{"formula": "GdIrPt₃As₆", "sg": "C2/c", "xc": "PBE+U", "a [Å]": 8.606, "b lattice parameter [Å]": 8.478, "unit-cell parameter c [Å]": 11.97, "conventional unit-cell parameter β [degrees]": 91.40}
{"formula": "SrAl₂SnO₆", "sg": "P4/mmm", "xc": "rigid-ion Morse (force field)", "volume per atom [Å³ per atom]": 10.4}
{"formula": "AuSbO₂", "sg": "R-3m", "xc": "MACE-MPA-0 (machine-learned potential)", "volume per atom [Å³ per atom]": 17.7}
{"formula": "TaRuN₂", "sg": "P6₃/mmc", "case": "lattice parameters set to MoRuN₂ values", "xc": "PBEsol", "DOS near EF (about ±0.2 eV) [states/eV per atom]": 0.715}
{"formula": "silica", "sg": "P6₃22", "xc": "rSCAN", "theoretical band-gap energy [eV]": 5.98, "observed": "SiO2 (amorphous, fused silica): band gap 9.0 eV (298 K)"}
{"formula": "Ba2CuTlO5", "sg": "P4/mmm", "xc": "PBE", "volume per atom [Å³ per atom]": 16.0, "observed": "volume 15.71 Å³/atom (diffraction)"}
{"formula": "Bi2O2Se", "sg": "I4/mmm", "case": "+4.5% uniaxial strain along [001]", "xc": "PBE+D3(BJ)", "lowest zone-center optical phonon frequency (negative if imaginary) [cm^-1]": 39.64}
{"formula": "SiSn", "sg": "Fm-3m", "xc": "PBE", "volume per atom [Å³ per atom]": 23.1}
{"formula": "15R-silicon carbide", "sg": "R3m", "case": "(0001)-plane biaxial strain: -1.2%", "xc": "revTPSS", "theoretical band-gap energy [eV]": 1.75, "observed": "unstrained SiC (15R, R3m): band gap 3.0 eV (indirect)"}
{"formula": "In₂Ga₅P₇", "sg": "R3m", "case": "+4.5% [1-100] uniaxial strain", "xc": "PBEsol", "a [Å]": 4.052, "unit-cell parameter c [Å]": 67.10, "mass per unit volume [g cm⁻³]": 4.276, "mean nearest-neighbour (NN) spacing [Å]": 2.379, "smallest first-neighbour distance of indium [Å]": 2.490, "longest In–X distance (X = first-shell neighbor) [Å]": 2.540}
{"formula": "Ni₃Ag₃Sn₂", "sg": "Pm", "xc": "PBEsol", "a [Å]": 6.626, "b lattice parameter [Å]": 3.046, "unit-cell parameter c [Å]": 6.674, "mass per unit volume [g cm⁻³]": 9.104, "mean nearest-neighbour (NN) spacing [Å]": 2.501, "conventional unit-cell parameter β [degrees]": 93.61}
{"formula": "double perovskite Cs₂AgInF₆", "case": "-3% [001] uniaxial strain", "xc": "PBEsol", "volume per atom [Å³ per atom]": 18.2}
{"formula": "ZrTa₂C₃", "sg": "C2/m", "case": "(001)-plane biaxial strain: +2.25%", "xc": "PBEsol", "volume per atom [Å³ per atom]": 11.8}
{"formula": "Sr₂TiPbO₆", "sg": "P4/mmm", "xc": "PBEsol", "mass per unit volume [g cm⁻³]": 6.518, "mean nearest-neighbour (NN) spacing [Å]": 2.149, "a [Å]": 5.725, "unit-cell parameter c [Å]": 4.090, "average nearest-neighbor distance at the 6-coordinate Pb site [Å]": 2.097}
{"formula": "zirconium tribromide", "sg": "P6₃/mcm", "case": "(11-20)-plane biaxial strain: +1.6%", "xc": "optB88-vdW", "strain-induced change in total energy [meV/atom]": 2.834, "mean in-plane stress σ∥ (positive = tensile) [GPa]": 0.818}
{"formula": "Mo3Fe3C", "sg": "Fd-3m", "xc": "PBE", "volume per atom [Å³ per atom]": 12.0}
{"formula": "Mg3Cu3As4", "sg": "P-43m", "xc": "LDA", "DOS near EF (about ±0.2 eV) [states/eV per atom]": 0.462}
{"formula": "In3Ga2P5", "sg": "R3m", "xc": "GFN1-xTB (tight binding)", "Hill shear modulus [GPa]": 30.76, "Hill-averaged Young's modulus [GPa]": 80.54, "elastic constant C11 [GPa]": 113.5, "elastic constant C12 [GPa]": 48.23, "elastic constant C13 [GPa]": 44.93, "elastic constant C33 [GPa]": 131.5}
{"formula": "TaWO4", "sg": "P-421m", "case": "-3% uniaxial strain along [100]", "xc": "PBE", "DOS near EF (about ±0.4 eV) [states/eV per atom]": 0.360}
{"formula": "TiSnSe4", "case": "sheet", "xc": "PBEsol", "electron work function [eV]": 5.77}
{"formula": "WMo₃C₄", "sg": "P6₃/mmc", "case": "(0001)-plane biaxial strain: +1.2%", "xc": "r²SCAN", "a [Å]": 5.903, "unit-cell parameter c [Å]": 5.667, "mass per unit volume [g cm⁻³]": 10.09, "mean nearest-neighbour (NN) spacing [Å]": 2.212, "smallest first-neighbour distance of tungsten [Å]": 2.208, "longest W–X distance (X = first-shell neighbor) [Å]": 2.208}
{"formula": "Nb₃AsP₂", "sg": "C2", "case": "(001)-plane biaxial strain: -1.6%", "xc": "PBEsol", "strain-induced change in total energy [meV/atom]": 12.61, "mean in-plane stress σ∥ (positive = tensile) [GPa]": -7.707}
{"formula": "W₂MoN₃", "sg": "Amm2", "case": "ε_biax = +2% in the (001) plane, all other strains zero", "xc": "r²SCAN", "remark": "doubtful", "strain-induced change in total energy [meV/atom]": 22.89}
{"formula": "Pd₈In₃Bi", "sg": "P-6m2", "xc": "MACE-MPA-0 (machine-learned potential)", "formation energy per atom [eV per atom]": -0.43}
{"formula": "Y₃TlZnP₄", "sg": "P-43m", "case": "(001)-plane biaxial strain: +0.8%", "xc": "WC", "volume per atom [Å³ per atom]": 29.4}
{"formula": "Cd₈Se₃Te₅", "sg": "Pm", "case": "-3.6% [010] uniaxial strain", "xc": "r²SCAN", "longest Te–X distance (X = first-shell neighbor) [Å]": 2.843, "mean transverse strain ε_trans [%]": 1.215}
{"formula": "ZrSnTe", "sg": "P4/nmm", "xc": "AM05", "DOS near EF (about ±0.2 eV) [states/eV per atom]": 0.259}
{"formula": "CsCl-type cesium auride", "sg": "Pm-3m", "case": "uniaxially strained by +2.4% along [001], zero transverse strain", "xc": "HSE06@PBE", "theoretical smallest direct gap [eV]": 2.003}
{"formula": "InAlAs2", "sg": "P3m1", "case": "+1.2% uniaxial strain along [0001]", "xc": "PET-OMAD-S (machine-learned potential)", "volume per atom [Å³ per atom]": 25.6}
{"formula": "wurtzite CdSe", "sg": "P63mc", "case": "+3% uniaxial strain along [0001]", "xc": "PBEsol", "volume per atom [Å³ per atom]": 28.6, "observed": "unstrained CdSe (P63mc): volume 28.05 Å³/atom (diffraction)"}
{"formula": "Ca₂BiTaO₆", "sg": "P4/mmm", "xc": "TPSS", "remark": "doubtful", "DOS near EF (about ±0.2 eV) [states/eV per atom]": 0.107}
{"formula": "TaWAl₄", "sg": "Cmmm", "xc": "PBEsol", "DOS near EF (about ±0.2 eV) [states/eV per atom]": 0.818}